With AM05, we obtain for orthorhombic NbNi$_3$ (space group Pmmn) (biaxially strained by +2.4% in the (010) plane) a theoretical band gap of 0.00 eV.
Calculations on tetragonal CaMn$_2$Ge$_2$ (space group I4/mmm) with DFT-PBE yield a theoretical band gap of 0.00 eV.
With PBE+D3(BJ), we obtain for trigonal Ga$_3$AlN$_2$As$_2$ (space group P3m1) a theoretical band gap of 0.00 eV.
With DFT-PBEsol, we obtain for SnGe3Te4 (space group Cmmm) a theoretical band gap of 0.00 eV.
Calculations on rhombohedral potassium niobate (space group R3m) (biaxially strained by +1.6% in the (0001) plane) with GW (G0W0 from PBE) yield a theoretical band gap of 4.05 eV.
Calculations on monoclinic Ga$_2$O$_3$ (gallium oxide) (space group C2/c) with PBE0@PBE yield a theoretical band gap of 4.94 eV. Measurements on Ga2O3 (C2/m) find a band gap of 4.9 eV (bulk).
Calculations on orthorhombic Al$_2$PAs (space group Pmn2$_1$) (biaxially strained by -0.8% in the (001) plane) with DFT-HSE06 yield a theoretical band gap of 2.43 eV.
With B3LYP, we obtain for triclinic Sn$_3$ZnO$_4$ (space group P$\bar{1}$) a theoretical band gap of 2.09 eV.
Calculations on YGaAl2N4 (space group Pm) with GW (G0W0 from PBE) yield a theoretical band gap of 3.22 eV.
With DFT-PBE, we obtain for trigonal ScCu$_2$GaO$_4$ (space group P$\bar{3}$m1) (at 3 GPa) a theoretical band gap of 0.92 eV.
With DFT-PBEsol, we obtain for tetragonal YBiV$_2$O$_8$ (space group I$\bar{4}$) a theoretical band gap of 2.38 eV. As measured, Bi0.5Y0.5VO4 (alloy, I41/amd) has a band gap of 2.7 eV (diffuse reflectance onset).
Calculations on hexagonal Sc$_2$H$_3$P$_3$O$_9$ (space group P6$_3$/m) (biaxially strained by +1.2% in the (0001) plane) with HSE03 yield a theoretical band gap of 6.33 eV.
With DFT-PBE, we obtain for rhombohedral RuTiSi$_4$ (space group R$\bar{3}$m) (fixed RuCoSi$_4$ cell) a theoretical band gap of 0.00 eV.
Calculations on SrLuCuS3 (space group Cmcm) with DFT-PBE yield a theoretical band gap of 1.32 eV.
Calculations on monoclinic ScTaO$_4$ (scandium tantalate) (space group P2$_1$) with SCAN yield a theoretical band gap of 3.54 eV.
Calculations on cubic calcium stannate with GW (G0W0 from PBE) yield a theoretical band gap of 2.80 eV. As measured, CaSnO3 (perovskite, Pnma) has an optical gap of 4.44 eV.
Calculations on perovskite strontium cobaltite (biaxially strained by +2% in the (111) plane) with PBEsol+U yield a theoretical band gap of 0.00 eV.
Calculations on BiScO3 (space group R3m) with GW (G0W0 from PBEsol) yield a theoretical band gap of 3.84 eV.
Calculations on alpha-lithium nitride ((0001) biaxial strain, ε$_∥$ = +1%, ε$_⊥$ = 0) with GW (G0W0 from PBEsol) yield a theoretical band gap of 1.82 eV. In the lab, unstrained Li3N (P6/mmm) shows a band gap of 2.2 eV (300 K).
Calculations on PtS2 (space group P63mc) with GLLB-SC yield a theoretical band gap of 0.89 eV. As measured, PtS2 (P-3m1) has a band gap of 0.95 eV.
Calculations on cubic tin telluride ((001) biaxial strain, ε$_∥$ = +2%, ε$_⊥$ = 0) with DFT-PBE yield a theoretical band gap of 0.16 eV. As measured, unstrained SnTe (NaCl type, Fm-3m) has a band gap of 0.18 eV (300 K).
With DFT-PBE, we obtain for tetragonal zinc phosphide a theoretical band gap of 0.31 eV. Measurements on it find a band gap of 1.5 eV (tetragonal, direct).
With r2SCAN+rVV10, we obtain for trigonal InB$_3$N$_2$As$_2$ (space group P3m1) a theoretical band gap of 0.00 eV.
Calculations on zinc-blende SiGe (at 4 GPa) with HSE06@PBE yield a theoretical band gap of 0.99 eV. Measurements on Si0.5Ge0.5 (alloy, amorphous) find an optical gap of 1.43 eV (film, hydrogenated a-Si,Ge:H, about 50 at.% Ge, magnetron sputtered, Tauc plot).
Calculations on cubic AlN (aluminum nitride) (space group F$\bar{4}$3m) with AM05 yield a theoretical band gap of 3.17 eV. Experiment gives it a band gap of 5.34 eV (zincblende).
With HSEsol, we obtain for Sn5Se2Te3 (space group R-3m) a theoretical band gap of 0.00 eV.
With revTPSS, we obtain for tetragonal Pt$_5$HgP (space group P4/mmm) (biaxially strained by +3.6% in the (001) plane) a theoretical band gap of 0.00 eV.
With HSE06@PBE, we obtain for hexagonal Hf$_3$Si$_3$N$_8$ (space group P$\bar{6}$) a theoretical band gap of 3.39 eV.
Calculations on C15 GdNi$_2$ with DFT-PBEsol yield a theoretical band gap of 0.00 eV.
Calculations on Ga2AlSb3 (space group Imm2) with DFT-PBE yield a theoretical band gap of 0.20 eV.
Calculations on orthorhombic Hg$_5$ZnP$_2$BiAs (space group Amm2) with DFT-PBE yield a theoretical band gap of 0.00 eV.
Calculations on cubic PbTiO$_3$ (lead titanate) (space group Pm$\bar{3}$m) (fixed PbSnO$_3$ cell) with r2SCANh yield a theoretical band gap of 2.70 eV.